We ran DFT (PBEsol) on monoclinic K₅NaSb₂O₈ (space group P2) and found that its calculated band gap is 1.87 eV.
When monoclinic CdHgBeZnS₄ (space group Cm) is calculated with HSE06@PBE, the calculated band gap is 1.77 eV.
When rhombohedral AlGaO₃ (space group R3c) is calculated with HSE03, the calculated band gap is 5.53 eV. Measurements on AlGaO3 (alloy, R-3c) find a band gap of 6.45 eV (film, XPS energy-loss onset).
We ran DFT (PBE) on a sheet of GeI2 and found that its calculated band gap is 2.09 eV.
We ran HSE06@PBE on monoclinic HfZrBr₈ (space group P2) and found that its calculated band gap is 4.21 eV.
We ran PBE0@PBE on cubic Al₃GaP₄ (space group P4̄3m) and found that its calculated band gap is 2.93 eV.
We ran DFT (PBE) on monoclinic Ta₅Nb (space group P2/m) and found that its calculated band gap is 0.00 eV.
We ran hybrid DFT (HSE06) on a freestanding sheet of MgCdI₄ and found that its calculated band gap is 3.30 eV.
We ran HSE06@PBE on a (110)-oriented surface of zinc-blende ZnTe (film thickness 4.4 Å) and found that its calculated band gap is 3.13 eV. In experiments on bulk ZnTe (F-43m), the band gap is 2.26 eV.
When tetragonal HfZrTi₂O₈ (space group P422) is calculated with hybrid DFT (HSE06), the calculated band gap is 4.61 eV.
We ran HSE06@PBE on a (001)-oriented surface of monoclinic zirconia (space group P2₁/c) (film thickness 5.2 Å) and found that its calculated band gap is 5.90 eV. Measurements on bulk ZrO2 (monoclinic, P21/c) find a band gap of 5.83 eV (direct).
We ran HSEsol on monoclinic Sc₄AlInN₆ (space group C2) and found that its calculated band gap is 2.18 eV.
When a (100)-oriented surface of tetragonal BaAl₄ (space group I4/mmm) (film thickness 9.2 Å) is calculated with DFT (PBE), the calculated band gap is 0.00 eV.
We ran PW91 on HfZrS6 (space group Pm) and found that its calculated band gap is 1.02 eV.
When a (010)-oriented surface of orthorhombic molybdenum diphosphide (MoP₂) (space group Cmc2₁) (film thickness 22.5 Å) is calculated with DFT (r2SCAN), the calculated band gap is 0.00 eV. Experimentally, bulk MoP2 (orthorhombic Cmc21) has a band gap of 0 eV (metallic, no gap).
We ran HSEsol on monoclinic TaNb₃P₂N₂ (space group Pm) and found that its calculated band gap is 0.00 eV.